Computed values

According to LDA, NO2 (nitrogen dioxide) (Im-3, #204) (4 GPa) has a frequency of the lowest Γ-point optical mode (negative values denote imaginary frequencies) of 97.86 1/cm.
According to PBEsol, GaRh3 (Pm-3m, #221) has an a of 3.789 Å, a density ρ of 11.55 g/cc and a mean nearest-neighbor separation of 2.680 Å.
At the r2SCAN level, ZnCN2 (zinc cyanamide) (R-3m, #166) shows an a of 3.238 Å, a unit-cell parameter c of 14.00 Å, a density ρ of 4.131 g/cc and a mean nearest-neighbor separation of 1.462 Å.
According to PET-OMat-S (machine-learned potential), Ta2FeCoNi4 (Cmmm) has a Hill-averaged shear modulus GH of 92.83 GPa, an E_VRH of 240.0 GPa, a highest Gamma-point phonon wavenumber of the calculated cell of 254.3 1/cm, an alloy formation enthalpy from the I4/mmm parent compounds TaCoNi2 and TaFeNi2 of 4.283 meV/atom, a Poisson's ratio (Voigt–Reuss–Hill average) of 0.293 and an isotropic aggregate VP of 5.146 km/s.
According to SOGGA11, CoCeGe3 (Fmm2, #42) has a cell volume per atom of 18.5 Å³/atom. Experiment gives CoCeGe3 (I4mm) a volume of 18.34 Å³/atom (diffraction).
At the r2SCAN level, NbHfY2Si2 (P-4m2, #115) shows an out-of-plane (c-axis) ρλ product of 48.60 10⁻¹⁶ Ω m².
At the HSE06 level, Al4IrTi (Cmmm, #65) shows a ΔEf of -0.43 eV/atom.
According to HSE06+D3(BJ), AsS2 (C2/m) has a frequency of the lowest Γ-point optical mode (negative values denote imaginary frequencies) of -137.5 1/cm.
At the r2SCAN level, NbZrHfN3 (P6_3mc, #186) shows a cell volume per atom of 11.4 Å³/atom.
At the PBEsol level, CdKClBr2 (P2_1/m, #11) shows a bulk modulus K of 15 GPa.
According to AM05, PbRhTiLi (F-43m, #216) has a frequency of the lowest Γ-point optical mode (negative values denote imaginary frequencies) of 165.4 1/cm.
At the PET-OMAD-S (machine-learned potential) level, B2 TiRu shows a Poisson's ratio (Voigt–Reuss–Hill average) of 0.286, an isotropic aggregate VP of 6.260 km/s, a polycrystalline shear wave velocity of 3.429 km/s and a Debye temperature from elastic constants of 471.1 K.
At the r2SCAN level, BiSbS2O2 (Cmcm, #63) (remark: doubtful: the cell and its end members may not have kept one structure) shows an alloy formation enthalpy from the I4/mmm parent compounds BiSO and SbSO of -18.27 meV/atom.
At the r²SCAN+D3(BJ) level, 1T-palladium diselenide (2 GPa) shows a volume strain εV of -2.938 %.
According to MACE-MPA-0 (machine-learned potential), TiMgSiO5 (Cc, #9) has a ΔEf of -3.00 eV/atom.
According to r2SCAN, ordered Ag2Si0.5Ge0.5Se3 (Cm, #8) has a cell volume per atom of 25.2 Å³/atom.
At the vdW-DF3-opt1 level, IrLaH6 (R-3m, #166) (remark: without LO-TO splitting) shows a highest optical phonon frequency at Γ of 2080 1/cm.
At the r2SCAN level, Hf3Se3S2Te (P1) (remark: doubtful: it includes the strain energy of another functional's geometry) shows a ΔEf of -1.54 eV/atom.
At the r2SCAN level, NaLi3B2F10 (C2/m) (+0.5% biaxial strain in the (001) plane) (remark: without LO-TO splitting) shows a highest optical phonon frequency at Γ of 1094 1/cm.
At the PBEsol level, BaWF6 (Fm-3m) (+2% uniaxial strain along [001], other dimensions held) (remark: doubtful: the average over energy may be far from the value at the Fermi level itself, and can even change the other way) shows a density of electronic states g(E) within roughly 0.2 eV on either side of the Fermi level of 1.933 states/eV per atom.
According to HSE06, Al3WHf2 (R-3m, #166) (+3% [0001] uniaxial strain, lateral dimensions fixed) has a density of electronic states g(E) within roughly 0.2 eV on either side of the Fermi level of 0.468 states/eV per atom, a total energy per atom referenced to zero strain of 13.79 meV/atom and an axial stress under uniaxial loading (tensile positive) of 8.068 GPa.
At the r²SCAN+rVV10 level, TaTi2Co9 (P-3m1) (remark: doubtful: the cell and its end members may not have kept one structure) shows an alloy formation enthalpy from the Pm-3m parent compounds TiCo3 and TaCo3 of 62.39 meV/atom.
At the MACE-MPA-0 (machine-learned potential) level, ZnTaHf (Fmmm, #69) shows a frequency of the lowest Γ-point optical mode (negative values denote imaginary frequencies) of 41.61 1/cm.
According to PET-OMat-S (machine-learned potential), TiCu2Se3 (C2/m, #12) has a Hill-averaged shear modulus GH of 25.08 GPa, an E_VRH of 64.16 GPa, a Poisson's ratio (Voigt–Reuss–Hill average) of 0.279, an isotropic aggregate VP of 3.772 km/s, a polycrystalline shear wave velocity of 2.088 km/s and a Debye temperature from elastic constants of 255.9 K.
According to PBEsol, NiTa2 (Fmmm, #69) has a density of electronic states g(E) within roughly 0.4 eV on either side of the Fermi level of 0.875 states/eV per atom.
At the MACE-MPA-0 (machine-learned potential) level, B5AlAs2Sb4 (P3m1, #156) shows a ΔEf of 0.28 eV/atom.
According to PBEsol, Al5InAs4P2 (P3m1, #156) has a bulk modulus K of 73 GPa.
According to mBEEF, ZrTe (zirconium monotelluride) (P-6m2, #187) ((10-10) in-plane biaxial strain of +2.4%) has a cell volume per atom of 24.2 Å³/atom. Measurements on unstrained ZrTe (P-6m2) find a volume of 23.63 Å³/atom (diffraction).
According to PBEsol+U, Bi2TmO4Br (P4/mmm, #123) ((001) in-plane biaxial strain of +1.5%) has a cell volume per atom of 17.1 Å³/atom. As measured, unstrained Bi2TmO4Br (P4/mmm) has a volume of 16.95 Å³/atom (diffraction).
According to r2SCAN, ordered CsSr0.5Ca0.5Cl3 (Fm-3m, #225) (remark: doubtful: two programs disagree under PBEsol) has a hole conductivity effective mass (directional harmonic mean) of 1.969 mₑ.
According to HSE06+BSE, LuInTa2O8 (Cm) (remark: doubtful) has a lowest direct exciton binding energy of 1.268 eV, an excitation energy of the lowest-lying bright excitonic state of 4.996 eV and a real part of the complex refractive index at 589 nm with excitonic effects of 2.017.
At the HSE06 level, Zn4HgCdTe6 (P3m1, #156) shows an a of 4.431 Å, a unit-cell parameter c of 21.95 Å, a density ρ of 5.962 g/cc and a mean nearest-neighbor separation of 2.702 Å.